Compound & Space group & System & Method & Remark & Result & measured \\
\hline
mixed-valence perovskite CsAuI₃ & - & - & PBE0 & - & unit cell dimension a 8.471 angstrom; c-axis lattice parameter 12.471 angstrom & a = 8.284, c = 12.092 Å (297 K, diffraction) \\
Y-124 (Ba₂YCu₄O₈) & - & - & HSE06+D3 & - & spin moment of copper 0.68 μ_B & - \\
L21 Ru₂TiSi & - & - & rev-vdW-DF2 & - & heat of formation -0.87 eV/atom & - \\
ZnSe & - & - & rev-vdW-DF2 & - & unit cell dimension a 5.698 angstrom & a = 5.668 Å (sphalerite, 298 K) \\
cubic K₂Cd(CN)₄ & Fd3̄m, #227 & - & rVV10 & - & heat of formation -0.11 eV/atom & - \\
monoclinic Tl₂BiP₂S₇ & C2/c, #15 & - & vdW-DF-cx & - & calculated band gap Eg 1.93 eV & - \\
trigonal BiTeI & P3m1, #156 & on the r2SCAN+rVV10 structure & HSE06, changed by as much as spin-orbit coupling changes the semilocal one & - & calculated band gap Eg 0.56 eV & band gap 0.38 eV (trigonal layered ambient-pressure phase) \\
Hf₂InC MAX phase & P6₃/mmc, #194 & - & revPBE & - & average volume per atom 18.1 Å³/atom & - \\
rhombohedral Na₃Sn₂ClF₆ & R3̄c, #167 & - & AM05 & - & average volume per atom 18.0 Å³/atom & - \\
A15 Cr₃Ga & Pm3̄n, #223 & - & BEEF-vdW & - & heat of formation 0.00 eV/atom & formation enthalpy -47.1 kJ/mol (give or take 0.019, by high-temperature direct synthesis calorimetry) \\
tetragonal BaC₂ & - & - & PBEsol & - & heat of formation 0.16 eV/atom & formation enthalpy -18 kcal/mol (298 K) \\
celestine (SrSO₄) & Pnma, #62 & - & r²SCANh & - & calculated band gap Eg 7.97 eV & - \\
ThOS & P4/nmm & - & LAK & - & unit cell dimension a 4.014 angstrom; c-axis lattice parameter 6.858 angstrom & a = 3.963, c = 6.747 Å (tetragonal) \\
ZrSiS & P4/nmm & - & rev-vdW-DF2 & the same as without the splitting, since it is a metal in rev-vdW-DF2 & highest vibrational frequency at Γ including longitudinal-transverse optical splitting 342 cm-1 & - \\
monoclinic perovskite BiMnO₃ & C2/c, #15 & - & PBE & - & magnetic moment 0.80 Bohr magnetons per atom & saturation moment per atom 0.72 μB (monoclinic distorted perovskite, ceramic, 5 K, magnetometry) \\
tetragonal YAu₂ & I4/mmm, #139 & - & LDA & - & average volume per atom 19.6 Å³/atom & - \\
orthorhombic MgNb₂O₆ & Pbcn, #60 & - & r²SCANh & - & calculated band gap Eg 5.02 eV & optical gap 4.2 eV (single crystal, 15 K, optical absorption edge) \\
C15 ZrFe₂ & - & - & PBE+D3 & - & bulk modulus B 167 GPa & bulk modulus 148.2 GPa (C15 Laves, polycrystal, corrected for porosity, ultrasonic pulse-echo) \\
monoclinic Li₂WO₃(TeO₃) & P2₁/c, #14 & - & HSE06 & - & calculated Eg^dir 4.94 eV & - \\
monoclinic Tl₂SnS₃ & C2/m, #12 & on the r2SCAN+rVV10 structure & r²SCANh & - & calculated Eg^dir 1.60 eV & band gap 1.44 eV (monoclinic) \\
Pb7O4(BO3)Br3 & C2/c & on the r2SCAN structure & HSE06 & - & calculated band gap Eg 2.81 eV & - \\
orthorhombic KVO₃ & Pbcm, #57 & - & PBE+D3 & - & average volume per atom 15.8 Å³/atom & volume 15.87 Å³/atom (diffraction) \\
orthorhombic KY(TeO₃)₂ & Pnma, #62 & - & vdW-DF3-opt2 & - & unit cell dimension a 13.402 angstrom; b 6.051 angstrom; c-axis lattice parameter 8.420 angstrom & a = 13.563, b = 5.991, c = 8.56 Å (298 K, diffraction, on the paper's own axes) \\
MAX-phase Ti₂AlN & - & - & r²SCAN+D3 & - & polycrystalline shear modulus G 135 GPa; E (polycrystalline average) 322 GPa; Poisson's ratio of a randomly oriented polycrystal 0.191; c11 351 GPa; c12 74.8 GPa; c13 97.5 GPa & shear modulus 112 GPa (ultrasonic pulse echo), Young's modulus 277 GPa (211 MAX phase), Poisson's ratio 0.18 (MAX phase, hexagonal) \\